Computed values

rock-salt carborundum (space group Fm-3m), +3% biaxial strain in the (001) plane by PBEsol+D3 -> volume per atom 8.5 Å^3/atom; vs measured: unstrained SiC (27-layer polytype, R3m): volume = 10.34 Å³/atom (diffraction)